With DFT-r2SCAN, we obtain for Li2Ba2ZrSe3S2 (space group C2/m, No. 12) a hole effective mass (harmonic mean over directions) of 0.780 m₀ and a highest phonon frequency at q = 0 for the cell used in the calculation of 416.4 cm^-1.
Calculations on Co2RuSn (space group Fm-3m, No. 225) with DFT (LDA) yield a mean density of states in a window of roughly ±0.2 eV centred on EF of 1.737 states/eV per atom, a mean Fermi speed of 1.767 10⁵ m/s, a spin polarization near the Fermi level of -62.72 % and a highest spin moment of any atom of 1.229 μB.
With PET-OMat-S (machine-learned potential), we obtain for ordered Sn0.25Ge0.75O2 (space group R-3, No. 148) (remark: doubtful: the cell and its end members may not have kept one structure) an energy of mixing ΔE_mix (reference states: SnO2 and GeO2, both in space group Pa-3) of -10.03 meV atom⁻¹.
Calculations on V2RhC (space group R-3m, No. 166) with PET-OMat-S (machine-learned potential) (remark: without LO-TO splitting) yield an ω_max(Γ) of 714 cm^-1.
With DFT-r2SCAN, we obtain for Sr2AsBr (space group R-3m) (+1.2% biaxial strain in the (0001) plane) a unit-cell edge length a of 4.607 angstrom, a c of 22.00 angstrom, a density of 4.067 g cm⁻³, an average nearest-neighbor distance of 3.160 angstrom, a shortest Sr–X distance (X in the first shell) of 3.083 angstrom and a first-shell Sr bond distance (max.) of 3.393 angstrom.
With SCAN+rVV10, we obtain for MoWSe2Te2 (space group P3m1, No. 156) a V/N of 22.8 Å^3/atom.
With DFT-PBEsol, we obtain for InP (space group I4/m) (at 1 GPa) (remark: without LO-TO splitting) an ω_max(Γ) of 361 cm^-1. Experimentally, InP (zinc blende (B3), F-43m) at ambient pressure has a highest zone-centre phonon of 306.9 cm⁻¹ (confocal micro-Raman).
With PET-MAD-S 1.6 (machine-learned potential), we obtain for HfPdGe (space group P6_3mc, No. 186) a formation enthalpy of -0.78 eV per atom.
With MACE-MPA-0 (machine-learned potential), we obtain for CaAg2SiSe2S2 (space group C2, No. 5) a polycrystalline transverse sound velocity of 1.399 km/s and an elastic-constant Debye temperature TD of 165.7 K.
Calculations on NbVTa2 (space group Fm-3m) with OFR2 yield a calculated electronic band gap of 0.00 eV.
With DFT-HSE06, we obtain for ScZrGa4 (space group F-43m, No. 216) a formation enthalpy of -0.56 eV per atom.
Calculations on HfCuSn (space group P-6m2, No. 187) with DFT-PBEsol yield a minimum optical phonon frequency ω_min at the Γ point (imaginary modes negative) of 75.56 cm^-1.